Fe3Ni in P4/mmm was studied in r2SCAN, where its volume equals 11.6 Å³ per atom. Within r2SCAN, NdCrB4 in Cmmm is found to have a formation energy of -0.56 eV per atom. OsN3F2 in P-1 was studied in r2SCAN, where its electronic permittivity by r2SCAN equals 3.57. K5(O2)Br3 in C2/m was studied in r²SCAN+rVV10, where its bulk modulus equals 17 GPa. MgAuZn in P4/nmm was studied in r²SCAN, from the optical spectrum, where its plasma energy of the free electrons equals 7.52 eV. HfGe4S6 in P-1 was studied in an optimally tuned hybrid with spin-orbit coupling, where its calculated band gap equals 2.00 eV. Within r2SCAN, the (20-21) face of CaNd3Sc4Te8 in P63mc is found to have a surface energy of 0.69 J/m². Within r2SCAN, the (102) face of SrPtAl4Si2 in P4/mmm is found to have a surface energy of 0.88 J/m². ReB2-type WB2 in P63/mmc was studied in optB86b-vdW, where its volume equals 9.6 Å³ per atom. Experiment gives WB2 (P6/mmm) a volume of 8.03 Å³/atom (diffraction). The (0001) face of Si2O(O2)3 in R-3m was studied in r2SCAN (remark: perhaps lowered by a distortion), where its surface energy equals 0.56 J/m². The (101) surface of CuGaGeSiAs2P2 in P1 was studied in r2SCAN (remark: may be polar), where its surface energy equals 0.98 J/m². Within PBEsol, ScNb3O in P4/mmm is found to have a formation energy of -1.06 eV per atom. Rh4BeSi2 in Pnma was studied in r2SCAN, where its density equals 8.83 g/cm³, its energy above competing phases equals 63 meV/atom, its cohesive energy equals 5.80 eV/atom and its states at Fermi level equals 0.31 per eV per atom. Within a fit to the RPA's screening (on r²SCAN's bands), Rb2CuTaTe4 in Fddd is found to have an inverse range of the screening of 1.13 Å⁻¹. Within r2SCAN, CdAl2SiP4 in I-42m is found to have a volume of 20.9 Å³ per atom. Mg2NiCuSnSb in R3m was studied in r²SCAN+rVV10, where its width of the hyperbolic range of photon energy equals 0.00 eV, its chroma C* equals 24, its lightness L* equals 57, its redness a* equals 19, its yellowness b* equals -15 and its least plasma energy over polarisations equals 5.77 eV. Y2Pt2O7 in Fd-3m (temperature: 300, mass of: Y, mass: 138.9) was studied in Boltzmann equation in r²SCAN, with Y's mass set to 138.9, where its mean lattice thermal conductivity at 300 K by the Boltzmann equation in r2SCAN, with one element's mass changed equals 18.93 W/(m K), its lattice thermal conductivity in its best direction at 300 K by the Boltzmann equation in r2SCAN, with one element's mass changed equals 18.93 W/(m K), its lattice thermal conductivity in its worst direction at 300 K by the Boltzmann equation in r2SCAN, with one element's mass changed equals 18.93 W/(m K), its ratio of the best direction's lattice thermal conductivity to the worst's at 300 K by the Boltzmann equation in r2SCAN, with one element's mass changed equals 1.00, its mean lattice thermal conductivity with one isotope of each element at 300 K by the Boltzmann equation in r2SCAN, with one element's mass changed equals 18.96 W/(m K) and its mean width of the phonons, as a share of their frequency, at 300 K by the Boltzmann equation in r2SCAN, with one element's mass changed equals 1.30 %. Within r²SCAN+rVV10, Sr2ZnAs2 in Ibam (temperature: 300) is found to have a lattice thermal conductivity along c at 300 K by the Boltzmann equation in r2SCAN of 2.49 W/(m K). KTaO3 (potassium tantalate) in Pm-3m (temperature: 300, grain: 20) was studied in PBEsol, where its lattice thermal conductivity in its best direction at 300 K by the Boltzmann equation in PBEsol equals 11.66 W/(m K), its mean lattice thermal conductivity with one isotope of each element at 300 K by the Boltzmann equation in PBEsol equals 11.73 W/(m K), its share of the heat-carrying phonons' scattering that is by four-phonon collisions at 300 K by the Boltzmann equation in PBEsol equals 21.2 %, its free path beyond which half of the heat is carried at 300 K by the Boltzmann equation in PBEsol equals 7.5 nm, its lattice thermal conductivity along a at 300 K by the Boltzmann equation in PBEsol equals 11.66 W/(m K) and its lattice thermal conductivity along b at 300 K by the Boltzmann equation in PBEsol equals 11.66 W/(m K). When it is measured, the thermal conductivity is 13.1 W/(m K) (300 K). Within revTPSS, TaZn3 in Pm-3m is found to have a density of 10.88 g/cm³ and a states at Fermi level of 0.30 per eV per atom. Si2OS3 in P2/c was studied in r²SCAN+rVV10, where its highest vibration at Γ, without the longitudinal shift equals 1057 cm⁻¹, its strongest Raman line between 120 and 400 cm⁻¹ equals 134 cm⁻¹, its scattering efficiency of the strongest Raman line between 120 and 400 cm⁻¹ equals 145.3 10⁻⁹ per cm and steradian, its share of the strongest Raman line between 120 and 400 cm⁻¹ in the spectrum's area equals 15 % and its scattering efficiency of all the Raman lines between 120 and 400 cm⁻¹, longitudinal ones aside equals 271.0 10⁻⁹ per cm and steradian. Within r2SCAN, Tl2Si2O7 in C2/m is found to have a volume of 12.8 Å³ per atom. Mg2AsI6Br in P-1 was studied in r²SCAN with independent particles and HSE06's gap, where its Abbe number equals 8.4, its spread of the onset of absorption between polarisations equals 0.17 eV, its electronic permittivity by independent particles equals 4.88, its limiting solar efficiency of a film 500 nm thick equals 2.1 % and its absorption coefficient at 589 nm equals 0.00 per μm. Within DD-RSH-CAM with spin-orbit coupling, NaNbO2 in P63/mmc is found to have a calculated excess of the least direct gap over the band gap by DD-RSH-CAM of 0.10 eV.